formula & symmetry & case & experiment & functional & remark & result \\
\hline
Zr$_{3}$SiO$_{8}$ & No. 215 & - & - & GGA-PBEsol & without LO-TO splitting & highest optical phonon frequency at Γ 805 cm^-1 \\
InAgPdTi & No. 216 & at 4 GPa & - & GGA-PBEsol & - & a 6.387 Å; D$_{calc}$ 9.609 g cm⁻³; average nearest-neighbor distance 2.766 Å; mean bond length between the Ti site and its 8 nearest neighbours 2.766 Å \\
BiNb2SbS4 & P-3m1 & -1% biaxial strain in the (0001) plane & - & GGA-PBE & - & density of electronic states g(E) within roughly 0.2 eV on either side of the Fermi level 0.250 states/eV per atom; E(ε) − E(0) 2.935 meV atom⁻¹; average of the two in-plane principal stresses (tension taken as positive) -2.050 GPa \\
PbCdAs$_{2}$ & No. 115 & at 4 GPa & - & GGA-PBEsol & - & cell volume per atom 27.4 A^3/atom \\
ZrPbBr$_{6}$ & - & two-dimensional crystal & - & DFT-LDA & - & electron affinity (EA) 4.36 eV \\
germanium(II) selenide & No. 194 & - & - & rev-vdW-DF2 & - & average nearest-neighbor distance 2.847 Å; a 3.904 Å; c lattice constant 6.953 Å; d$_{min}$(Ge–any atom) 2.847 Å \\
BaCd2P2 & P-3m1 & - & - & GGA-PBEsol & - & bulk modulus B$_{0}$ 59 GPa \\
bcc Sn & Im-3m & - & - & r²SCAN & doubtful & E − E(Pm$\bar{3}$m) 80.38 meV atom⁻¹ \\
Al$_{3}$P$_{2}$As & No. 156 & -1% uniaxial strain along [0001] & - & PBE+D3(BJ) & - & E(ε) − E(0) 0.964 meV atom⁻¹; uniaxial stress (tension positive) -1.463 GPa \\
AlBN$_{2}$ & No. 38 & at 4 GPa & - & PBE+D3(BJ) & - & largest B–ligand distance in the first coordination shell 1.579 Å; volume change -7.722 % \\
GaYO$_{3}$ & No. 155 & - & - & GGA-PBE & - & conduction-band effective mass 0.36 mₑ \\
fluorite-type Sn$_{2}$Pt & - & - & - & GGA-PBE & - & softest optical mode frequency at q = 0 (negative if unstable) 121.2 cm^-1 \\
Al2CS & R3m & -3% biaxial strain in the (0001) plane & - & HSE06@PBE & - & computed direct gap E$_{g}$,dir 2.650 eV \\
ScPb2NbO6 & Pmm2 & +1.6% uniaxial strain along [010], other dimensions held & unstrained ScPb2NbO6 (alloy, Pm-3m): band gap = 3.2 eV (optical absorption edge) & TPSS & - & computed direct gap E$_{g}$,dir 2.464 eV \\
Sr3ZrTi2O9 & P4/mmm & +1% biaxial strain in the (110) plane & - & r²SCAN & - & a 4.019 Å; c lattice constant 12.06 Å; D$_{calc}$ 5.065 g cm⁻³; average nearest-neighbor distance 2.140 Å; distance from titanium to the closest atom in its first coordination shell 1.934 Å; largest Ti–ligand distance in the first coordination shell 2.009 Å \\
AlTiBi$_{2}$O$_{6}$ & No. 123 & - & - & GGA-PBE & - & density of states at the Fermi level 0.309 states/eV per atom \\
ordered CdS$_{0.75}$Se$_{0.25}$ & No. 156 & -1% biaxial strain in the (0001) plane & - & GGA-PBE & - & strain along the (0001) plane normal 0.866 % \\
Mn$_{2}$SbPSe$_{6}$ & - & two-dimensional crystal & - & r²SCAN & doubtful & work function φ 5.28 eV \\
CuBa & No. 221 & - & - & DFT-LDA & - & density of electronic states g(E) within roughly 0.2 eV on either side of the Fermi level 0.983 states/eV per atom; Fermi-surface average of v$_{F}$ 5.023 10⁵ m/s \\
CdZn3S2Te2 & Cmm2 & +2% biaxial strain in the (010) plane & - & r²SCAN & - & E(ε) − E(0) 5.971 meV atom⁻¹; average of the two in-plane principal stresses (tension taken as positive) 1.957 GPa \\
Mg2ZrO4 & Imma & +2% uniaxial strain along [010] & - & GGA-PBEsol & - & E(ε) − E(0) 3.437 meV atom⁻¹; uniaxial stress (tension positive) 4.792 GPa \\
AgScOS & No. 119 & - & - & SevenNet-l3i5 (machine-learned potential) & - & softest optical mode frequency at q = 0 (negative if unstable) -298.1 cm^-1 \\
LiNbO3-type zinc metagermanate & - & +2% biaxial strain in the (0001) plane & - & GGA-PBEsol & - & conduction-band effective mass 0.20 mₑ \\
Sc3AlIn2N6 & C2/m & - & - & GGA-PBEsol & - & computed bandgap 0.88 eV \\